Calculations on GaAl2N3 in Cm (Cm atomic arrangement with 39% mixed pairs) with PBE0@PBE yield a computed energy gap of 5.05 eV. When GaAl2N3 (alloy, P63mc) is measured, the band gap is 4.87 eV (film, optical transmittance and reflectance). With HSE, we obtain for Y2HfSiO7 in Cm a computed energy gap of 6.37 eV. With PBE0, we obtain for K2NaScF6 in I4/mmm a computed energy gap of 9.63 eV. With GGA-PBEsol, we obtain for TiNbCo4 in R-3m (applied [1-100]–[0001] shear of +2.25%) a computed energy gap of 0.00 eV. With GGA-PBEsol, we obtain for Mg3Hg3Se5S in Cm (biaxially strained by +1% in the (001) plane) (remark: doubtful: the gap is so narrow that the bands may be crossed or inverted) a computed energy gap of 0.13 eV. Calculations on SnPbZrTiO6 in Imm2 with r²SCAN yield a computed energy gap of 1.90 eV. With DFT-LDA, we obtain for SrSnS3 in Pnma a computed energy gap of 0.61 eV. With GW (G₀W₀@PBE), we obtain for Ge4SSe3 in Pm (at a pressure of 6 GPa) a computed energy gap of 0.32 eV. Measurements on GeS0.25Se0.75 (alloy, Pnma) find a band gap of 1.27 eV (nanostructure, diffuse reflectance). With DFT-LDA, we obtain for Sc2Se3 in R-3m a computed energy gap of 0.91 eV. Measurements on Sc2Se3 (Fddd) find a band gap of 2.13 eV. With GW (G₀W₀@PBE), we obtain for CdH2O2 in P-3m1 a computed energy gap of 3.39 eV. As measured, CdH2O2 (P-3m1) has a band gap of 4.45 eV (nanostructure, 40 nm, optical absorption). With rVV10, we obtain for WMoTe4 in P-3m1 a computed energy gap of 0.71 eV. With HSE, we obtain for cubic GeTe a computed energy gap of 0.29 eV. Measurements on GeTe (amorphous) find an optical gap of 0.52 eV (298 K, photon energy where absorption coefficient is 100 cm-1). Calculations on Co2Pd in P-3m1 (biaxially strained by -1% in the (0001) plane) with LDA (VWN) yield a computed energy gap of 0.00 eV. Calculations on an atomically thin sheet of HfZrSn2S8 with DFT-LDA yield a computed energy gap of 1.19 eV. With vdW-DF, we obtain for WMo3S3Te5 in Pm (at a pressure of 2 GPa) a computed energy gap of 0.56 eV. With GW (G₀W₀@PBE), we obtain for zinc-blende CdS (+3% [001] uniaxial strain) a computed energy gap of 1.86 eV. In experiments on unstrained CdS (zincblende, F-43m), the band gap is 2.4 eV (300 K, direct). Calculations on BaPbHfZrO6 in Pmmm with GW (G₀W₀@PBE) yield a computed energy gap of 4.06 eV. Calculations on VPt2Se6 in P-3m1 with rev-vdW-DF2 yield a computed energy gap of 0.00 eV. Calculations on BaAl2HfO6 in Imm2 with GGA-PBEsol yield a computed energy gap of 3.84 eV. Calculations on In4Se3S in P3m1 (P3m1 atomic arrangement with 17% mixed pairs) with SCAN yield a computed energy gap of 0.66 eV. Calculations on Sn3PtS6Se2 in Cm (at a pressure of 1 GPa) with PBE+D3(BJ) yield a computed energy gap of 0.63 eV. Calculations on PbMgSe2 in P3m1 (at a pressure of 2 GPa) with r²SCAN yield a computed energy gap of 1.20 eV. Calculations on YTaO4 in P-4m2 (at a pressure of 10 GPa) with HSE06@PBE yield a computed energy gap of 4.29 eV. Experiment gives YTaO4 (phase not stated) at ambient pressure an optical gap of 5.1 eV (absorbance spectrum). Calculations on ferroelectric NaNO2 with GW (G₀W₀@PBE) yield a computed energy gap of 6.61 eV. In the lab, NaNO2 (Imm2) shows an optical gap of 3.14 eV (293.15 K, optical absorption edge).